crystal  space group  case  theory  remark  result  experimental value
Ir6Cd3AlGa2  Cmmm  -  PBEsol  -  isotropic aggregate V_P 4.520 km/s; transverse wave speed c_T in a polycrystalline solid 2.264 km/s; θ_D from elastic constants 307.2 K  -
LaYAg2  Fm-3m  -  r2SCAN+SOC  -  formation energy per atom -0.29 eV/atom  -
CaFeOS  P21  +1.2% biaxial strain in the (100) plane  PET-OMat-S+D3(BJ) (machine-learned potential)  -  highest Γ-point phonon frequency of the simulation cell 535.3 cm^-1; energy relative to the unstrained structure 2.151 meV per atom; average in-plane normal stress (+ tensile, − compressive) 1.553 GPa  -
KLiAg3NBr2  R3m  -  PET-OMat-S (machine-learned potential)  -  volume per atom 22.6 Å^3/atom  -
AlVO4  Cmcm  -  HSE06  -  computed E_gap 4.70 eV  -
SnGe4Pb  P3m1  -  PBEsol  without LO-TO splitting  ω_max(Γ) 246 cm^-1  -
BNbO4  F-43m  -  r2SCAN  -  volume per atom 18.3 Å^3/atom  BNbO4 (I41/amd): volume 8.81 Å³/atom (diffraction)
InSeO3F  P2_1/m  -  HSE06  -  conduction-band effective mass 0.57 m₀  -
LiH  R3m  -  r2SCAN  -  a-axis length 2.788 angstrom; c-axis lattice parameter 14.62 angstrom; crystallographic density D_x 0.805 g/cc; average nearest-neighbour interatomic distance 1.997 angstrom; shortest Li–neighbor distance in the first coordination shell 1.989 angstrom; distance from Li to its farthest first-shell neighbor 2.077 angstrom  LiH (Fm-3m): density 0.778 g/cm³ (single crystal, 298 K, 7Li isotope)
La2AsSe  P4/mmm  -  LDA  -  density of states within about 0.2 eV of the Fermi energy 0.381 states/eV per atom; average electron speed at the Fermi level 6.678 10⁵ m/s  -
Mg2CdO3  Immm  -  MACE-MPA-0 (machine-learned potential)  -  formation energy per atom -1.65 eV/atom  -
Sr2Ni2Ru2Si3Ge  C2  -0.75% biaxial strain in the (001) plane  PET-OMat-S (machine-learned potential)  without LO-TO splitting  ω_max(Γ) 405 cm^-1  -
GeS2  I-42d  at 6 GPa  evGW@r2SCAN  -  computed E_gap 3.66 eV  GeS2 (amorphous, glass) at ambient pressure: optical gap 3.2 eV (approximate)
Zr4Mo  I4/m  -  PET-OMAD-S (machine-learned potential)  -  Hill-averaged shear modulus G_H 27.56 GPa; Hill-averaged Young's modulus 75.08 GPa; c11 117.0 GPa; c12 73.05 GPa; c13 73.61 GPa; c33 145.7 GPa  -
ScAlPAs  R3m  -  r2SCAN+D3(BJ)-ATM  -  computed direct gap E_g,dir 1.810 eV  -
In4BiSb3  I4mm  -  r2SCAN+D3(BJ)  -  density of states within about 0.2 eV of the Fermi energy 0.285 states/eV per atom  -
Cd2Hg2ZnSe5  Cm  -  Stillinger-Weber (force field)  -  volume per atom 26.8 Å^3/atom  -
Ca2NF  R-3m  -  PBEsol  without LO-TO splitting  ω_max(Γ) 481 cm^-1  -
PdCu2Ag  P4/mmm  on the lattice of PdCu2In  MS2  doubtful  density of states within about 0.2 eV of the Fermi energy 0.320 states/eV per atom  -
AuCu4Sn  F-43m  -  PET-OMat-S (machine-learned potential)  -  formation energy per atom -0.01 eV/atom  -
ScPt2Zn  I4/mmm  -0.75% uniaxial strain along [100]  HSE06  -  computed E_gap 0.00 eV  -
ScInCO  P6_3mc  -  r2SCAN  -  crystallographic density D_x 5.586 g/cc; average nearest-neighbour interatomic distance 2.181 angstrom; a-axis length 3.421 angstrom; c-axis lattice parameter 11.02 angstrom; ⟨d⟩ from the In site to its 4 NNs 2.206 angstrom  -
CoNiGa2  P4/mmm  -  rev-vdW-DF2  -  total magnetic moment per atom 0.17 μB/atom  -
SrCaBi4O8  Cm  under biaxial strain of +2.4% in the (100) plane  HSE06+D3(BJ)  -  computed E_gap 3.71 eV  -
Ta5Nb2  R-3m  -  PBEsol  -  c33 278.1 GPa; c44 61.73 GPa; Poisson's ratio (Voigt–Reuss–Hill average) 0.362; isotropic aggregate V_P 4.378 km/s; transverse wave speed c_T in a polycrystalline solid 2.038 km/s; θ_D from elastic constants 262.6 K  -
NaBiTi2O6  P4mm  -  PBEsol  -  lowest optical-branch frequency at the BZ center (negative for an imaginary mode) 72.18 cm^-1  -
HfMoCu  P4/nmm  -  HSE12  -  volume per atom 16.2 Å^3/atom  -
Hf2Mn3Ga  R-3m  (0001) in-plane biaxial strain of +1%, no out-of-plane cell relaxation  mBEEF  -  computed E_gap 0.00 eV  -
PtNi3  R-3m  -  vdW-DF2  -  computed E_gap 0.00 eV  -
Mg4CdTe5  R3m  -  PBEsol  -  volume per atom 33.6 Å^3/atom  -
Ba2CuZnO4  P4/mmm  -  r2SCAN  -  lowest optical-branch frequency at the BZ center (negative for an imaginary mode) 71.37 cm^-1  -
Ga5AlP4As2  P3m1  -  HSE12+SOC  -  volume per atom 21.4 Å^3/atom  -